- zinc-blende cuprous iodide: PBE0 electronic contribution to the dielectric constant 4.88; vs measured: electronic permittivity 4.84
- plumbous oxide (P4/nmm): hybrid DFT (HSE06) electronic contribution to the dielectric constant 4.89
- spinel CdCr2Se4 (Fd-3m): B3LYP electronic contribution to the dielectric constant 8.96; vs measured: electronic permittivity 11 (spinel, 295 K)
- barium samarium zinc oxide (BaSm2ZnO5) (Pnma): r²SCAN+D3 electronic contribution to the dielectric constant 4.32